Simulation summary

crystal	symmetry	measured	method	result
HfOS	No. 129	-	GGA-PBE	volume 13.7 Å³/atom
Ti2Nb2Ga	I4/mmm	-	r²SCAN	density 6.82 g/cm³; cohesive energy 5.16 eV/atom; states at Fermi level 0.737 per eV per atom
BiPtNa	No. 129	-	r²SCAN	volume 25.3 Å³/atom
TaAlEu₂O₆	No. 148	-	GGA-PBE	energy of formation -3.02 eV/atom
TmCr(BO3)2	R-3	-	r2SCAN+U	energy of formation -3.02 eV/atom
ScLiS₂	No. 164	-	r²SCAN	shear modulus 37 GPa; Young's modulus 92 GPa
MnTlO₄	No. 62	-	HSE	calculated band gap 2.08 eV
zinc blende MgSe	-	-	r2SCAN+rVV10	net moment 0.00 μB/atom
Cr₂Al₃Co₃O₁₂	No. 146	-	r2SCAN+U	energy of formation -2.29 eV/atom
Rb2OsTaO6	Imma	-	r2SCAN+rVV10	volume 14.8 Å³/atom
Al₂CdSe₄	No. 38	Al2CdSe4 (I-4): band gap 3.08 eV (13 K, optical energy gap); Al2CdSe4 (defect chalcopyrite, I-4): density 4.54 g/cm³	HSEsol	calculated least direct gap 1.72 eV; density 4.49 g/cm³
Si4HBr	P2/m	-	optB86b-vdW	calculated excess of a free layer's least direct gap over its band gap 0.00 eV; depth of a free layer's highest filled level below the vacuum's 5.56 eV; step in the vacuum level across a free layer 0.00 eV; calculated excess of a free layer's band gap over the crystal's 0.03 eV; net moment of a free layer 0 μB per nm²